## wurtz-stannite Cu$_2$ZnSiS$_4$
r²SCAN0 results
lattice constant a: 7.316 Å
lattice constant b: 6.450 Å
lattice constant c: 6.126 Å
experimental value: a = 7.437, b = 6.4, c = 6.139 Å (single crystal, 296 K, single-crystal X-ray diffraction, on the paper's own axes)

## PtHg (P4/mmm)
HSEsol results
lattice constant a: 2.970 Å
lattice constant c: 3.854 Å
experimental value: a = 2.971, c = 3.825 Å (diffraction)

## CaAl2Si2O7(OH)2·H2O (Cmcm)
BLYP results
lattice constant a: 5.945 Å
lattice constant b: 9.000 Å
lattice constant c: 13.334 Å
experimental value: a = 5.854, b = 8.797, c = 13.139 Å (diffraction, on the paper's own axes)

## GdScS$_3$ (Pnma, no. 62)
optB86b-vdW results
lattice constant a: 7.051 Å
lattice constant b: 9.448 Å
lattice constant c: 6.353 Å
experimental value: a = 7.036, b = 9.457, c = 6.383 Å (diffraction, on the paper's own axes)

## cubic SiAs$_2$
rev-vdW-DF2 results
lattice constant a: 6.085 Å
experimental value: a = 6.023 Å (diffraction)

## Cs$_3$As (P6$_3$cm, no. 185)
LAK results
lattice constant a: 10.939 Å
lattice constant c: 11.344 Å
experimental value: a = 10.783, c = 11.147 Å (single crystal, 293 K, single-crystal X-ray diffraction)

## ZrSe$_3$ (P2$_1$/m, no. 11)
LAK results
lattice constant a: 5.590 Å
lattice constant b: 3.828 Å
lattice constant c: 9.816 Å
cell angle β: 97.61 degrees
experimental value: a = 5.411, b = 3.749, c = 9.44 Å (on the paper's own axes)

## full-Heusler Co$_2$VGa
r²SCAN+rVV10 results
lattice constant a: 5.701 Å
experimental value: a = 5.779 Å (Heusler)

## KB$_3$O$_5$ (P2$_1$/c, no. 14)
rev-vdW-DF2 results
lattice constant a: 9.276 Å
lattice constant b: 6.672 Å
lattice constant c: 21.090 Å
cell angle β: 94.61 degrees

## A15 Zr3Au (Pm-3n)
B3LYP results
lattice constant a: 5.565 Å
experimental value: a = 5.482 Å (A15)

## Co$_3$Sn$_2$S$_2$ (R$\bar{3}$m, no. 166)
vdW-DF3-opt2 results
lattice constant a: 5.348 Å
lattice constant c: 13.060 Å
experimental value: a = 5.369, c = 13.179 Å (shandite, hexagonal setting, powder XRD)

## antiferroelectric orthorhombic NaNbO$_3$ (Pbcm, no. 57)
SCAN results
lattice constant a: 5.484 Å
lattice constant b: 5.566 Å
lattice constant c: 15.401 Å
experimental value: a = 5.506, b = 5.566, c = 15.52 Å (diffraction, on the paper's own axes)

## cerussite (PbCO$_3$)
BEEF-vdW results
lattice constant a: 6.367 Å
lattice constant b: 5.277 Å
lattice constant c: 8.582 Å
experimental value: a = 6.147, b = 5.183, c = 8.499 Å (diffraction, on the paper's own axes)

## SiP2O7 (Pa-3)
rev-vdW-DF2 results
lattice constant a: 7.686 Å
experimental value: a = 7.48 Å (K6_1 type)

## Heusler Mn$_2$VGa (Fm$\bar{3}$m, no. 225)
r2SCAN results
lattice constant a: 6.052 Å
experimental value: a = 5.895 Å (polycrystal, 295 K, neutron diffraction)

## rock salt HfN
r²SCAN+rVV10 results
lattice constant a: 4.515 Å
experimental value: a = 4.525 Å (rock-salt)

## rock salt HfC (Fm$\bar{3}$m, no. 225)
vdW-DF-cx results
lattice constant a: 4.621 Å
experimental value: a = 4.64 Å

## Rb$_4$Ge(P$_2$S$_6$)$_2$ (C2/c, no. 15)
vdW-DF-cx results
lattice constant a: 12.166 Å
lattice constant b: 7.997 Å
lattice constant c: 23.614 Å
cell angle β: 100.21 degrees

## antifluorite Li2Se (Fm-3m)
B3LYP results
lattice constant a: 6.026 Å
experimental value: a = 6.01 Å (cF12)

## Cs$_2$ZnSn$_3$Se$_8$ (P2$_1$2$_1$2$_1$, no. 19)
HSEsol results
lattice constant a: 7.811 Å
lattice constant b: 12.812 Å
lattice constant c: 18.379 Å
experimental value: a = 7.815, b = 12.653, c = 18.375 Å (293 K, diffraction, on the paper's own axes)

## H4B2O4 (P21/c)
vdW-DF-cx results
lattice constant a: 7.317 Å
lattice constant b: 7.632 Å
lattice constant c: 7.098 Å
cell angle β: 116.12 degrees

## BaIn$_2$O$_4$ (P2$_1$/c, no. 14)
PBE+D3 results
lattice constant a: 10.463 Å
lattice constant b: 5.878 Å
lattice constant c: 14.527 Å
cell angle β: 109.86 degrees

## rhombohedral NiS
rVV10 results
lattice constant a: 9.660 Å
lattice constant c: 3.187 Å
experimental value: a = 9.616, c = 3.152 Å (millerite, 298 K, X-ray diffraction)

## Heusler Pd$_2$ZrAl (Fm$\bar{3}$m, no. 225)
vdW-DF-cx results
lattice constant a: 6.397 Å
experimental value: a = 6.394 Å (polycrystal, powder X-ray diffraction)